[GAM] Ba2Ca2Au4As3P (Cm, monoclinic): volume = 26 A^3/atom
[hybrid DFT (HSE06)] Sr3CaO4 (Pm-3m, cubic), -1% [001] uniaxial strain: volume = 16 A^3/atom
[DFT-PBEsol] Sr2ScTaO6 (P4/mmm, tetragonal): volume = 13 A^3/atom
[HSE12s+SOC] BaMgAu2Zn (I-4m2, tetragonal): volume = 24 A^3/atom
[DFT-PBEsol] β-bismuth tetratitanate, -2% equibiaxial strain in (001): volume = 12 A^3/atom [experiment: unstrained Bi2Ti4O11 (C2/m): volume = 12.24 Å³/atom (diffraction)]
[DFT-PBEsol] ErScO2 (R-3m, rhombohedral): volume = 16 A^3/atom
[DFT (LDA)] calcite-type cadmium(II) carbonate, external pressure of 1.5 GPa: volume = 11 A^3/atom [experiment: CdCO3 (R-3c) at ambient pressure: volume = 11.39 Å³/atom (diffraction)]
[optB86b-vdW] CdHg3O4 (Pm, monoclinic): volume = 16 A^3/atom
[DFT-PBEsol] Ba2MgV2O8 (R-3m): volume = 14 A^3/atom
[DFT-PBEsol] InOF (P21/c): volume = 13 A^3/atom [experiment: InOF (Fddd): volume = 12.48 Å³/atom (diffraction)]
[SevenNet-0 (machine-learned potential)] VTiCN (R3m, rhombohedral): volume = 9 A^3/atom
[DFT (LDA)] Na2CdSbH (P4/mmm, tetragonal): volume = 18 A^3/atom
[SevenNet-0 (machine-learned potential)] InAl3Sb2As2 (Amm2, orthorhombic): volume = 28 A^3/atom
[hybrid DFT (HSE06)] nickel monoaluminide (Pmmn, orthorhombic): volume = 12 A^3/atom [experiment: NiAl (Pm-3m): volume = 11.96 Å³/atom (diffraction)]
[r²SCAN+D3(BJ)-ATM] Li2SnO3 (Cmmm): volume = 10 A^3/atom
[DFT (r2SCAN)] L10 VRh: volume = 13 A^3/atom [experiment: volume = 13.58 Å³/atom (diffraction)]